Calculated properties

VReS2Te2 in P-6m2 by TPSS → mean density of states in a window of roughly ±0.2 eV centred on EF 0.526 states/eV per atom
NbS2 in #194, external pressure of 8 GPa by GFN1-xTB (tight binding) → mean density of states in a window of roughly ±0.2 eV centred on EF 1.255 states/eV per atom
Co2AgAl3 in #8, external pressure of 1.5 GPa by WC → mean density of states in a window of roughly ±0.2 eV centred on EF 0.545 states/eV per atom
ordered Hf0.5Ti0.5Ge in #65, +1.5% axial strain in the [010] direction by DFT (PBE) → mean density of states in a window of roughly ±0.2 eV centred on EF 0.505 states/eV per atom, strain energy 1.022 meV/atom, σ (uniaxial, tension positive) 1.312 GPa
Mn3Ru3Ge2 in #38 by DFT (PBEsol) → mean density of states in a window of roughly ±0.2 eV centred on EF 0.945 states/eV per atom, spin polarization near the Fermi level -8.04 %, maximum local spin moment 2.483 Bohr magnetons
NbCoSi in #189, [0001], [1-100] shear strain component = +2.25% by DFT (PBEsol) → mean density of states in a window of roughly ±0.2 eV centred on EF 0.850 states/eV per atom, strain energy 3.153 meV/atom, tangential stress 3.440 GPa
TiMoN2 in P-3m1, +1% uniaxial strain along [1-100] by DFT (PBE) → mean density of states in a window of roughly ±0.2 eV centred on EF 0.307 states/eV per atom, Fermi velocity averaged over the Fermi surface 3.486 10⁵ m/s, strain energy 1.319 meV/atom, σ (uniaxial, tension positive) 4.344 GPa
Ti2MoFe in P2/m, -1% uniaxial strain along [001] by DFT (PBE) → mean density of states in a window of roughly ±0.2 eV centred on EF 1.121 states/eV per atom, Fermi velocity averaged over the Fermi surface 3.101 10⁵ m/s, spin polarization near the Fermi level -2.16 %, maximum local spin moment 0.847 Bohr magnetons, strain energy 0.664 meV/atom, σ (uniaxial, tension positive) -1.384 GPa
Al2NiCu in Fm-3m by WC → mean density of states in a window of roughly ±0.2 eV centred on EF 0.234 states/eV per atom, Fermi velocity averaged over the Fermi surface 10.07 10⁵ m/s
LaIn2Sn in P4/mmm, +1.5% biaxial strain in the (110) plane by DFT (PBE) (remark: doubtful: the k-mesh, or the interpolation on it, may be too coarse) → mean density of states in a window of roughly ±0.2 eV centred on EF 0.626 states/eV per atom, Fermi velocity averaged over the Fermi surface 4.793 10⁵ m/s
B2 LaMg in #221 by MS2 → mean density of states in a window of roughly ±0.2 eV centred on EF 0.984 states/eV per atom, Fermi velocity averaged over the Fermi surface 3.658 10⁵ m/s
Al2TeS in Fmmm by DFT (LDA) → mean density of states in a window of roughly ±0.2 eV centred on EF 0.110 states/eV per atom
Sb2AlP2As in #156, keeping the In2AlP2As lattice by DFT (PBE) → mean density of states in a window of roughly ±0.2 eV centred on EF 0.398 states/eV per atom
SbAlP2 in P-4m2 by RPBE → mean density of states in a window of roughly ±0.2 eV centred on EF 0.306 states/eV per atom, Fermi velocity averaged over the Fermi surface 4.750 10⁵ m/s
Si5C3Ge2 in #160, +1% equibiaxial strain in (0001) by DFT (LDA) → mean density of states in a window of roughly ±0.2 eV centred on EF 0.216 states/eV per atom
MnZn3 in #194 by DFT (PBEsol) → mean density of states in a window of roughly ±0.2 eV centred on EF 0.424 states/eV per atom, spin polarization near the Fermi level -19.00 %, maximum local spin moment 2.999 Bohr magnetons [experimental value: MnZn3 (α): ordered moment = 2.5 μB (for Mn, neutron diffraction)]
B2 RhIn by DFT (r2SCAN) → mean density of states in a window of roughly ±0.2 eV centred on EF 0.555 states/eV per atom, Fermi velocity averaged over the Fermi surface 4.123 10⁵ m/s
ZrWSi4 in #22 by DFT (PBE) → mean density of states in a window of roughly ±0.2 eV centred on EF 0.299 states/eV per atom
CoVO4 in Cmmm, +1% biaxial strain in the (010) plane by RPBE → mean density of states in a window of roughly ±0.2 eV centred on EF 0.501 states/eV per atom
Ag2CuSn in #225 by DFT (r2SCAN) → mean density of states in a window of roughly ±0.2 eV centred on EF 0.217 states/eV per atom, Fermi velocity averaged over the Fermi surface 12.13 10⁵ m/s
YNi2B2C in I4/mmm by DFT (PBEsol) → mean density of states in a window of roughly ±0.2 eV centred on EF 0.454 states/eV per atom, orientationally averaged unscreened plasma frequency 4.591 eV, in-plane Drude plasma frequency 4.830 eV, ωp ∥ c 4.073 eV, ⟨ρλ⟩ (orientational average) 10.33 10⁻¹⁶ Ω m², basal-plane ρλ 9.364 10⁻¹⁶ Ω m² [experimental value: plasma energy = 4.25 eV (by reflectance and electron energy loss), plasma energy = 4.25 eV (reflectance and EELS)]
K2ZrWO6 in P4/mmm by DFT (PBE) → mean density of states in a window of roughly ±0.2 eV centred on EF 0.099 states/eV per atom
Au3Cu in #221, +0.5% equibiaxial strain in (001) by DFT (PBEsol) (remark: doubtful) → mean density of states in a window of roughly ±0.2 eV centred on EF 0.264 states/eV per atom
NiS in P63/mmc, on the lattice of NiSe by WC → mean density of states in a window of roughly ±0.2 eV centred on EF 0.838 states/eV per atom, Fermi velocity averaged over the Fermi surface 3.048 10⁵ m/s, maximum local spin moment 0.000 Bohr magnetons [experimental value: unstrained NiS (nickel arsenide structure, P63/mmc): ordered moment = 1.7 μB (for Ni, low-temperature antiferromagnetic phase)]